compound & space group & case & theory & result & measured \\
\hline
3R-MoS2 & R3m & -2% biaxial strain in the (0001) plane & PBE+D3(BJ) & unit cell dimension a 3.089 Å; lattice parameter c 18.16 Å; density 5.316 g/cm3; average nearest-neighbor distance 2.386 Å; shortest center-to-vertex distance in the S coordination polyhedron 2.385 Å; first-shell S bond distance (max.) 2.387 Å & unstrained MoS2 (3R, R3m): a = 3.16, c = 18.33 Å, density 5.0098 g/cm³ (single crystal) \\
tetragonal CuIn$_{4}$ & I4/mmm & +2% uniaxial deformation along [001] & PBE & unit cell dimension a 3.280 Å; lattice parameter c 22.05 Å; density 7.318 g/cm3; average nearest-neighbor distance 3.036 Å; shortest center-to-vertex distance in the In coordination polyhedron 2.874 Å; first-shell In bond distance (max.) 3.463 Å & - \\
rhombohedral MgGeN$_{2}$ & R3m & -0.8% equibiaxial strain in (0001) & PBEsol & unit cell dimension a 3.174 Å; lattice parameter c 16.25 Å; density 4.391 g/cm3; average nearest-neighbor distance 1.870 Å; shortest center-to-vertex distance in the Mg coordination polyhedron 1.983 Å; first-shell Mg bond distance (max.) 2.141 Å & unstrained MgGeN2 (Pna21): density 4.41 g/cm³ (X-ray density, X-ray powder diffraction) \\
In3PAs2 & P3m1 & +1.5% biaxial strain in the (0001) plane & PBE & unit cell dimension a 4.376 Å; lattice parameter c 10.47 Å; density 5.023 g/cm3; average nearest-neighbor distance 2.638 Å; shortest center-to-vertex distance in the P coordination polyhedron 2.585 Å; first-shell P bond distance (max.) 2.643 Å & - \\
Ti4Al2CN & P-3m1 & at 10 GPa & PBEsol & unit cell dimension a 2.950 Å; lattice parameter c 13.32 Å; density 4.490 g/cm3; average nearest-neighbor distance 2.230 Å; shortest center-to-vertex distance in the Al coordination polyhedron 2.761 Å; first-shell Al bond distance (max.) 2.950 Å & Ti2AlC0.5N0.5 (alloy, hexagonal, P63/mmc) at ambient pressure: density 4.2 g/cm³ (polycrystal, experimental density) \\
Ge2InGaTe5 & P3m1 & at 1 GPa & rVV10 & unit cell dimension a 4.244 Å; lattice parameter c 16.69 Å; density 6.173 g/cm3; average nearest-neighbor distance 2.912 Å; shortest center-to-vertex distance in the In coordination polyhedron 2.924 Å; first-shell In bond distance (max.) 3.151 Å & - \\
hexagonal TiZn$_{2}$ & P6$_{3}$/mmc & - & PBE & unit cell dimension a 5.076 Å; lattice parameter c 8.165 Å; density 6.513 g/cm3; average nearest-neighbor distance 2.634 Å; shortest center-to-vertex distance in the Zn coordination polyhedron 2.458 Å; first-shell Zn bond distance (max.) 2.951 Å & a = 5.064, c = 8.21 Å (diffraction) \\
monoclinic ordered Sn$_{0.75}$Ge$_{0.25}$ & C2/m & -0.75% uniaxial deformation along [100] & PBEsol & unit cell dimension a 11.29 Å; unit-cell parameter b 11.24 Å; lattice parameter c 3.119 Å; density 7.191 g/cm3; average nearest-neighbor distance 2.796 Å; shortest center-to-vertex distance in the Sn coordination polyhedron 2.824 Å & - \\